[DFT (PBEsol)] tetragonal MoO₆W (P4cc), (100) plane strained biaxially by -1.5%: volume = 13.1 Å³/atom
[optB86b-vdW] Ba2TiRuO6 (Fm-3m): volume = 12.9 Å³/atom
[DFT (PBE)] rhombohedral HO₃Ta (R3̄): volume = 12.4 Å³/atom
[DFT (r2SCAN)] monoclinic NbO₂ (niobium dioxide) (C2/m), (100) plane strained biaxially by -1.2%: volume = 13.4 Å³/atom [experiment: unstrained NbO2 (I41/a): volume 11.59 Å³/atom (diffraction)]
[DFT (PBE)] tetragonal O₂PrSTi (P4/mmm) (remark: not the ground state): volume = 15.2 Å³/atom
[DFT (PBEsol)] scheelite-type zirconium germanate, uniaxial [001] strain of +1.5%: volume = 10.5 Å³/atom [experiment: unstrained ZrGeO4 (I41/a): volume 10.41 Å³/atom (diffraction)]
[PET-MAD-S 1.6 (machine-learned potential)] rhombohedral AgAl (R3̄m), R3̄m before relaxation: volume = 16.6 Å³/atom [experiment: volume 17.18 Å³/atom (diffraction)]
[PET-OMAD-S (machine-learned potential)] Cu2CdSiSe4 (I-4), -1.2% biaxial strain in the (001) plane: volume = 21.8 Å³/atom
[PET-OMat-S (machine-learned potential)] rhombohedral Al₄C₅HfZr (R3m), (0001) plane strained biaxially by +0.75%: volume = 12.2 Å³/atom
[GFN1-xTB (tight binding)] monoclinic AlB₃N₄ (Pm), uniaxial [100] strain of +2%: volume = 8.1 Å³/atom
[DFT (PBE)] cubic WO₃ (tungstic oxide) (Im3̄): volume = 14.0 Å³/atom [experiment: WO3 (P21/c): volume 13.22 Å³/atom (diffraction)]
[MACE-MPA-0 (machine-learned potential)] rhombohedral Al₂O₆SrTi (R32), under an applied pressure of 1.5 GPa: volume = 10.3 Å³/atom